{"compound": "AuPt3", "space_group": "C2/c, #15", "method": "GGA-PBEsol", "shortest distance between two atoms [Å]": 2.753}
{"compound": "3C-SiC", "system": "(110) surface, 10.9 Å slab, dangling bonds saturated with H", "method": "RPBE+D3", "ionization energy [eV]": 5.0}
{"compound": "SnCd2S3", "space_group": "P2_1/m, #11", "method": "PET-MAD-S 1.6 (machine-learned potential)", "formation energy [eV/atom]": -0.6}
{"compound": "Ga3AsSb2", "space_group": "Imm2, #44", "system": "(010) surface, film thickness 6.4 Å", "method": "PBEsol+D3(BJ)", "theoretical band gap [eV]": 0.2}
{"compound": "2H-InCuO2", "space_group": "P6_3/mmc, #194", "system": "(11-20) surface, film thickness 5.0 Å", "method": "GGA-PBEsol", "electron affinity [eV]": 4.4}
{"compound": "VNbC", "space_group": "P2_1/m, #11", "system": "(010) surface, film thickness 4.5 Å", "method": "GGA-PBEsol", "surface energy [J/m2]": 3.3}
{"compound": "γ′-Co3Ta", "system": "(111) surface, film thickness 4.2 Å", "method": "EAM (force field)", "surface energy [J/m2]": 2.0}
{"compound": "1T-TaS2", "space_group": "P-3m1, #164", "system": "nanosheet, 2 layers thick", "method": "r²SCAN+D3(BJ)", "cleavage energy [J/m2]": 0.5}
{"compound": "Ga2InSb3", "space_group": "Cm, #8", "system": "(010) surface, film thickness 20.2 Å", "method": "GGA-PBEsol", "remark": "doubtful: it includes the strain energy of another functional's geometry", "surface energy [J/m2]": 0.6}
{"compound": "Pb", "system": "slab cut parallel to the (0001) plane, ~15 Å thick", "method": "r²SCAN", "work function [eV]": 3.8}
{"compound": "Ga2YN3", "space_group": "Cmc2_1, #36", "method": "PET-OMat-S (machine-learned potential)", "volume [Å³/atom]": 14}
{"compound": "Sn4ZrHfS8Se4", "space_group": "P1, #1", "system": "neutral V_{Se} (site 2 of 4), supercell of 36 atoms", "method": "GGA-PBE", "remark": "doubtful: the moment doesn't fit the electron count, so bands are partly filled on this k-mesh", "net spin moment of the cell [μB]": 1.656, "largest spin moment on one atom [μB]": 0.586}
{"compound": "Li2ZrWO6", "space_group": "R3", "method": "GGA-PBE", "lattice constant a [Å]": 5.223, "lattice constant c [Å]": 14.03}
{"compound": "Si", "system": "(001) surface, 8.2 Å slab, dangling bonds saturated with H", "experiment": "bulk Si (Fd-3m): smallest direct gap = 3.5 eV (approximate value)", "method": "HSE06@PBE", "theoretical smallest direct gap [eV]": 2.154}
{"compound": "ordered WSe1.5S0.5", "space_group": "Cm, #8", "system": "nanosheet, 2 layers thick", "method": "PBE+D3(BJ)", "remark": "doubtful", "ionization energy [eV]": 5.3}
{"compound": "VNbP2", "space_group": "Imm2, #44", "system": "(010) surface, film thickness 9.9 Å", "method": "PET-MAD-S 1.6 (machine-learned potential)", "surface energy [J/m2]": 2.8}
{"compound": "BiNaS2", "space_group": "R-3m, #166", "system": "(11-20) surface, film thickness 4.1 Å", "method": "HSE", "electron affinity [eV]": 2.4}
{"compound": "Mo4S6TeSe", "system": "nanosheet", "method": "WC", "remark": "doubtful: it includes the strain energy of another functional's geometry", "energy of mixing from Mo2S3Se and Mo2S3Te as such sheets [meV/atom]": 2.267}
{"compound": "AlNi", "space_group": "P2_13, #198", "experiment": "AlNi (Pm-3m): volume = 11.96 Å³/atom (diffraction)", "method": "GGA-PBE", "volume [Å³/atom]": 12}
{"compound": "Zn3SSeTe", "space_group": "Cm, #8", "system": "(010) surface, film thickness 6.1 Å", "method": "PBE+D3(BJ)", "theoretical band gap [eV]": 2.0}
{"compound": "CdPb3S4", "space_group": "R-3m, #166", "system": "(11-20) surface, film thickness 8.3 Å", "method": "GGA-PBE", "electron affinity [eV]": 3.2}
{"compound": "Ag2InGaSe4", "space_group": "I-4", "system": "(100) surface, 12.0 Å film", "experiment": "bulk AgGa0.5In0.5Se2 (alloy, I-42d): band gap = 1.4 eV (optical transmission edge)", "method": "r²SCAN", "theoretical band gap [eV]": 0.8}
{"compound": "defect chalcopyrite Ga2HgSe4", "system": "Br_{Se}, sublattice concentration 1/20", "method": "GGA-PBEsol", "substitution energy [eV]": 0.6}
{"compound": "ZrHfS3Te", "system": "neutral S_{Te} in a sheet, supercell size: 36 atoms, reference: pure elements", "method": "GGA-PBEsol", "formation energy [eV]": -1.1}